Simulation summary

Cd7ZnS8 (P3m1) (+0.8% biaxial strain in the (11-20) plane) was studied in mBJ, where its calculated lowest direct band-gap energy E_dir equals 2.692 eV.
rhombohedral TlVCGe (R3m) (fixed InVCGe cell) was studied in DFT-PBEsol, where its calculated lowest direct band-gap energy E_dir equals 0.624 eV.
Within hybrid DFT (HSE06), cubic AlB3As4 (P-43m) is found to have a calculated lowest direct band-gap energy E_dir of 1.514 eV.
Within GW (G0W0@PBE), trigonal Ag2LiCl2Br (P3m1) (+3% biaxial strain parallel to (0001)) is found to have a calculated lowest direct band-gap energy E_dir of 3.304 eV.
hexagonal gallium phosphide was studied in GW (G0W0@PBE), where its calculated lowest direct band-gap energy E_dir equals 1.899 eV. Experiment gives GaP (wurtzite, P63mc) a band gap of 2.13 eV (nanostructure, 4 K).
monoclinic aluminum telluride (Cc) was studied in HSE06@PBE, where its calculated lowest direct band-gap energy E_dir equals 2.076 eV. In the lab, Al2Te3 (hexagonal, P63mc) shows a band gap of 2.2 eV.
ceria (CeO2) (Fm-3m) was studied in hybrid DFT (HSE06), where its calculated lowest direct band-gap energy E_dir equals 3.745 eV. In experiments on it, the smallest direct gap is 3.27 eV (cubic fluorite, powder, UV-vis absorption).
Within DFT (r2SCAN), WMoS2Se2 (R3m) is found to have a calculated lowest direct band-gap energy E_dir of 1.583 eV. In experiments on WMoS2Se2 (alloy, P63/mmc), the optical gap is 1.74 eV (nanostructure, UV-Vis absorbance).
wurtzite CdTe (P63mc) was studied in LDA+SOC (remark: doubtful: the gap is so narrow that the bands may be crossed or inverted), where its calculated lowest direct band-gap energy E_dir equals 0.049 eV. In the lab, CdTe (P63mc) shows a band gap of 1.47 eV (film, UV-Vis absorption).
Within LAK, orthorhombic Mg3ZnO4 (Pmmm) (under uniaxial strain of -2% in the [100] direction) is found to have a calculated lowest direct band-gap energy E_dir of 4.538 eV.
tetragonal MgY2O4 (I4/mmm) (fixed MgLa2O4 cell) was studied in hybrid DFT (HSE06), where its calculated lowest direct band-gap energy E_dir equals 4.471 eV.
Within HSE06@PBE, tetragonal strontium carbide (I4/mmm) (fixed BaC2 cell) is found to have a calculated lowest direct band-gap energy E_dir of 4.004 eV.